First-principles data

RuPd (P4/mmm, No. 123) by revTPSS (remark: doubtful: it includes the strain energy of another functional's geometry) → formation energy 0.3 eV/atom
CoP₆Te₂ (P-62m, No. 189) by PBE → volume 22 Å³/atom
TaNbO₅ (P2/m, No. 10), uniaxially strained by -1.5% along [010] by PBEsol → longest distance from O to its first shell of neighbours 1.918 Å, mean transverse strain -0.423 %
AuCuO₄ (Amm2, No. 38) by PBE+D3(BJ) → volume 11 Å³/atom
α-Ga₄GeO₈, pressurized to 6 GPa by PBE → volume 11 Å³/atom; vs experimental value: Ga4GeO8 (C2/m) at ambient pressure: volume = 10.84 Å³/atom (diffraction)
B2 CoAl, +0.5% biaxial strain parallel to (001) by EAM (force field) (remark: without LO-TO splitting) → highest zone-center phonon frequency 291 cm-1
HfSe2 (P42/nmc) by revPBE → volume 24 Å³/atom
NiAs-type MnTe, ferromagnetic (0001) planes stacked antiferromagnetically by PBE → density of states within about 0.4 eV of the Fermi level 0.282 states/eV per atom, largest spin moment on one atom 3.986 μB, energy relative to the ferromagnetic start -148.8 meV per Mn atom; vs experimental value: MnTe (NiAs type, P63/mmc): ordered moment = 5 μB (for Mn)
perovskite RbMnF3 (Pm-3m) by PBE+U → largest spin moment on one atom 4.635 μB
NbWV2O8 (P2/m) by PET-OMat-S (machine-learned potential) (remark: doubtful: it relaxed to a cell whose proportions differ from the given one's by over 8%) → volume 12 Å³/atom
Cs₂SiF₆ (Fm-3m, No. 225), uniaxially strained by -1% along [111] by r2SCAN+D3(BJ) (remark: without LO-TO splitting) → highest zone-center phonon frequency 721 cm-1; vs experimental value: unstrained Cs2SiF6 (Fm-3m): highest zone-centre phonon = 723 cm⁻¹ (powder, infrared absorption in Nujol mull)
Cd₆S₅Se (P3m1, No. 156) by PBE → theoretical smallest direct gap 0.801 eV
Zn₅S₂SeTe₂ (F222, No. 22) by MACE-MPA-0 (machine-learned potential) → energy relative to the Imm2 order 3.325 meV/atom
CaNbO₂S (P4/mmm, No. 123), in the SrNbO₂S lattice by MACE-MPA-0 (machine-learned potential) → elastic constant C44 11.43 GPa, Poisson's ratio (Hill average) 0.352
Li2SrMgP2O8 (P-3) by revPBE+D3(BJ) → theoretical smallest direct gap 5.937 eV
K₂SeBr₆ (Fm-3m, No. 225), +1% strain along [110], no Poisson relaxation by PBE0 → theoretical smallest direct gap 3.436 eV
Ta₃FeS₆ (P6₃22, No. 182), uniaxially strained by -0.5% along [0001] by PBEsol → net magnetic moment 0.1 μB/atom
polar orthorhombic ZrO₂, +2% biaxial strain parallel to (001) by r2SCAN → lattice constant a 5.391 Å, lattice constant b 5.177 Å, lattice constant c 5.045 Å, density 5.813 g/cm³, mean distance to the nearest neighbour 2.080 Å, shortest distance from O to its first shell of neighbours 2.056 Å; vs experimental value: ZrO2 (Pca21): a = 5.26, b = 5.068, c = 5.077 Å (diffraction, on the paper's own axes); unstrained ZrO2 (phase not stated): density = 5.73 g/cm³ (free from Hf)
RbCd3CoF9 (Cc) by PBE+U → volume 19 Å³/atom
Sn5Se2Te3 (R-3m), -1.2% uniaxial strain along [0001] by r2SCAN → energy relative to the unstrained cell 0.575 meV/atom, uniaxial stress, positive in tension -0.501 GPa
CsCl-type RbBr (Pm-3m, No. 221) by HSE06 → theoretical band gap 5.3 eV; vs experimental value: RbBr (rocksalt, Fm-3m): band gap = 7.4 eV
Cs₂Zn₂Cl₃Br₃ (P-6m2, No. 187), +1.2% biaxial strain parallel to (10-10) by PBE (remark: doubtful) → hole mass (harmonic mean over directions) 1.108 m_e
ordered SnS₁.₆Se₀.₄ (P3m1, No. 156) by LDA → mean electron effective mass 0.33 m_e
CaYScTe2Se2 (P2/m) by PBE → theoretical smallest direct gap 0.569 eV